Simulation summary

Compound, Symmetry, Method, Volume [Å³/atom], measured
F7 K1 Sn1 Zr1, Cmcm, r²SCAN+rVV10, 17.3, F7 K1 Sn1 Zr1 (Pmna): volume = 15.50 Å³/atom (diffraction)
Nb6 Zr1, R-3m, r2SCAN, 18.6, -